Simulation summary

formula	space group	case	theory	remark	result	measured
rhombohedral ordered Sn3Sb0.5As1.5	R-3m	-	PET-OMat-S (machine-learned potential)	-	wavenumber of the lowest-lying optical phonon at the Brillouin zone centre (negative if imaginary) 25.45 cm^-1	-
monoclinic vanadium niobium oxide VNbO4	Pc	(001) biaxial strain, ε = +1.6%	DFT (PBEsol)	-	electronic density of states near the Fermi level (within about 0.4 eV) 0.394 states/eV per atom; spin polarization P close to the Fermi level 68.29 %; largest atomic spin magnetic moment 1.634 μ_B; strain energy E_s 5.648 meV atom⁻¹; average in-plane normal stress (+ tensile, − compressive) 5.507 GPa	-
rhombohedral Zr6CN3	R3	+2.25% uniaxial strain parallel to [0001]	PET-OMAD-S (machine-learned potential)	-	strain energy E_s 7.072 meV atom⁻¹; uniaxial stress (tension positive) 6.541 GPa	-
Al3Te4	Fd-3m	-	PET-MAD-S 1.6 (machine-learned potential)	-	G_VRH 23.22 GPa; E_Hill 60.84 GPa; single-crystal elastic constant C11 72.40 GPa; single-crystal elastic constant C12 43.96 GPa; single-crystal elastic constant C44 32.24 GPa; Poisson's ratio (Voigt–Reuss–Hill average) 0.310	-
orthorhombic ordered Ga0.75Al0.25N	Pmc21	+3% uniaxial strain parallel to [100]	DFT (PBE)	-	volume 11.7 Å3/atom	-
GaAlNP	P3m1	+1.6% biaxial strain in the (0001) plane	r2SCAN meta-GGA	without LO-TO splitting	highest Γ-point phonon frequency 717 cm^-1	-
orthorhombic zirconium niobium silicide ZrNbSi2	Pmmm	at 10 gigapascals	DFT (PBE)	-	volume 15.9 Å3/atom	-
trigonal ordered SnS1.5Se0.5	P3m1	at 0.5 gigapascals	PBE+D3(BJ)	-	wavenumber of the lowest-lying optical phonon at the Brillouin zone centre (negative if imaginary) 31.40 cm^-1	-
tetragonal Li2FCl	P4/mmm	-	HSE06@PBE	-	calculated bandgap 7.87 eV	-
Li8WO6	R-3	-	DFT (PBE)	-	volume 8.7 Å3/atom	-
trigonal BiSbS2	P3m1	-	PBEsol+D3(BJ)	-	ΔE_f -0.50 eV per atom	-
cubic europium thulium tantalum oxide Eu2TmTaO6	Fm-3m	-	PBE+U	-	volume 14.5 Å3/atom	-
orthorhombic ordered Ta0.5Nb0.5N	Imm2	(100) biaxial strain, ε = -3%	PW91	-	volume 10.5 Å3/atom	-
tetragonal barium hafnium lead oxide Ba2HfPbO6	P4/mmm	-	vdW-DF-cx	-	calculated bandgap 1.13 eV	-
cubic Ag2O	Pn-3m	(001) biaxial strain, ε = -1.5%	DFT (PBEsol)	-	volume 17.3 Å3/atom	unstrained Ag2O (Pn-3m): volume = 17.98 Å³/atom (diffraction)
AlTaO4	P2/c	-	DFT (PBE)	doubtful: it includes the strain energy of another functional's geometry	ΔE_f -2.87 eV per atom	-
orthorhombic chromium gallium fluoride CrGaF5	Immm	(010) biaxial strain, ε = +1.5%	DFT (PBEsol)	-	first-shell Ga bond distance (max.) 1.922 angstrom; out-of-plane strain normal to (010) -0.805 %	-
tetragonal ordered Mg0.75Cd0.125Zn0.125O	P4/mmm	-	HSE06 hybrid DFT	-	calculated bandgap 2.94 eV	-
orthorhombic sodium lanthanum zirconium oxide NaLaZr2O6	Amm2	-	MACE-MPA-0 (machine-learned potential)	-	wavenumber of the lowest-lying optical phonon at the Brillouin zone centre (negative if imaginary) -60.98 cm^-1	-
tetragonal ordered Hf0.5Zr0.5O2	P-4m2	-	HSE06@PBE	-	calculated bandgap 6.27 eV	-
monoclinic ordered Ga0.625Al0.375N	Cm	-	DFT (PBEsol)	-	lattice parameter along the a axis 11.60 angstrom; b 3.156 angstrom; unit cell dimension c 10.92 angstrom; D_calc 5.099 g/cm³; mean nearest-neighbour (NN) spacing 1.912 angstrom; β (conventional cell) 118.1 °	-
monoclinic Nb3W3C2N4	Cm	(001) biaxial strain, ε = +1.5%	SevenNet-0 (machine-learned potential)	-	volume 10.9 Å3/atom	-
wurtzite GaN	P63mc	-	DFT (PBEsol)	-	Debye temperature derived from elastic moduli 616.2 K	Debye temperature = 592 K (calorimetric, T→0 limit from published cryogenic heat capacities)
LuSc3O6	R3	-	MACE-MPA-0 (machine-learned potential)	-	G_VRH 82.17 GPa; E_Hill 211.2 GPa; single-crystal elastic constant C11 296.6 GPa; single-crystal elastic constant C12 135.9 GPa; single-crystal elastic constant C13 97.69 GPa; single-crystal elastic constant C33 235.6 GPa	-